Simulation summary

CoNi4Pd in P4/mmm
functional: PET-OMat-S (machine-learned potential)
volume: 11.6 Å³ per atom

indium gallium tungsten oxide InGaWO6 in P-421m
functional: HSE
ΔHf: -1.88 eV/atom

intermetallic Mg3PdGa in Pmmn
functional: HISS+SOC
density of states within about 0.4 eV of the Fermi energy: 0.298 states/eV per atom

AgAlTe2 in Pmn21
functional: r²SCAN
volume: 31.1 Å³ per atom
experiment: AgAlTe2 (I-42d): volume = 29.31 Å³/atom (diffraction)

intermetallic Nb2RuCo3 in R-3m
functional: r²SCAN
volume: 13.2 Å³ per atom

cobalt palladium sulfide Co8PdS8 in I4/mmm, Sn_Co defect, 1 in 16
functional: r²SCAN
substitutional energy: 3.24 eV

orthorhombic CaVO3, (100) surface plane, 8.0 Å film
functional: r²SCAN
total magnetic moment per atom: 0.20 μB/atom

titanium gallium nitride Ti2GaN in P63/mmc, Sn_Ga defect, 1 in 8
functional: r²SCAN
substitutional energy: 0.48 eV

yttrium scandium nitride YSc2N3 in Cmcm, (100) surface plane, 5.7 Å film
functional: GGA-PBEsol
specific surface energy: 1.61 J m⁻²

niobium tungsten sulfide NbW3S8 in Pm, 2D form, 2 layers
functional: v2-sregTM
density of states within about 0.2 eV of the Fermi energy: 0.291 states/eV per atom

intermetallic BaCaPt2Ga2 in P-3m1, (11-20) surface plane, 8.8 Å film
functional: GGA-PBEsol
WF: 3.05 eV

lanthanum copper manganese germanide La2Cu3MnGe4 in C222
functional: HSE
density of states within about 0.4 eV of the Fermi energy: 0.224 states/eV per atom
spin polarization around the Fermi energy: 18.61 %
largest local magnetic moment (spin contribution): 4.210 μB

yttrium zirconium nitride YZr4N4 in I4/m, (001) surface plane, 4.5 Å film
functional: GGA-PBEsol
density of states within about 0.2 eV of the Fermi energy: 0.395 states/eV per atom

RuO2 in Pa-3, Se substituting for O, 1 in 32
functional: HSE
substitutional energy: 3.23 eV

yttrium scandium nitride Y2Sc5N7 in C2/m, (001) surface plane, 14.3 Å film
functional: HSE
electron affinity: 3.18 eV

Cd2Hg2STe3 in R3m
functional: PET-MAD-S 1.6 (machine-learned potential)
remark: without LO-TO splitting
highest-frequency Γ mode without LO–TO splitting: 256 1/cm

CuAlTe2 in I-42d, P substituting for Cu, 1 in 8
functional: LDA
remark: doubtful: it includes the strain energy of another functional's geometry
substitutional energy: 2.09 eV

KRuO3 in P21/c
functional: MACE-MPA-0 (machine-learned potential)
ΔHf: -1.36 eV/atom

intermetallic NiIn3 in P42/mnm
functional: LDA
density of states within about 0.4 eV of the Fermi energy: 0.493 states/eV per atom

Ti2Cu3Al3 in Pmmm, neutral Ti-on-Al antisite (site 1 of 3), 32-atom cell
functional: r²SCAN
mean outward NN displacement Δr around the defect: 0.019 Å
displacement d_max of the most displaced host atom: 0.046 Å

zirconium diselenide (ZrSe2) in P63mc
functional: rev-vdW-DF2
hole effective mass (harmonic mean over directions): 0.257 m₀

IrPtGe in F-43m, Ni substituting for Pt, 1 in 8
functional: BEEF-vdW
density of states within about 0.4 eV of the Fermi energy: 0.384 states/eV per atom

HgZnSe2 in Pna21, (100) surface, 14.3 Å film
functional: r²SCAN+D4
electron affinity: 4.65 eV

intermetallic TiCoNi2 in P4/mmm, Zn_Ni defect, 1 in 16
functional: GGA-PBEsol
substitutional energy: 0.13 eV

Ge1 O1 Sc1 in P4/nmm
functional: OFR2
density of states within about 0.4 eV of the Fermi energy: 0.193 states/eV per atom

intermetallic TaW3 in Immm, (010) surface plane, 4.5 Å film
functional: r²SCAN+rVV10
WF: 4.73 eV

intermetallic CuAl4 in R-3m, (10-11) surface plane, 12.1 Å film
functional: EAM (force field)
specific surface energy: 1.13 J m⁻²

rubidium vanadium fluoride Rb2VF4 in I4/mmm, Va_F× defect (next to 1 V), 28-atom cell
functional: r²SCAN
mean outward NN displacement Δr around the defect: -0.090 Å
displacement d_max of the most displaced host atom: 0.090 Å

calcium ruthenium iridium silicide Ca2RuIr3Si4 in P-4m2, Fe_Ru defect, 1 in 4
functional: PET-OMat-S (machine-learned potential)
substitutional energy: 0.79 eV

barium zirconium palladium oxide Ba2ZrPdO6 in Fm-3m, vanadium atom occupying a Zr lattice site, 1 in 4
functional: HSE
calculated largest energy gap near the Fermi level: 0.826 eV
calculated E_LUMO − E_HOMO: 0.000 eV

MgAg2SiTeS3 in Cm
functional: PET-MAD-S 1.6+D3(BJ) (machine-learned potential)
ΔHf: -0.68 eV/atom

N1 O2 Zr8 in P-3m1, (10-10) surface plane, 17.5 Å film
functional: LDA
density of states within about 0.2 eV of the Fermi energy: 0.846 states/eV per atom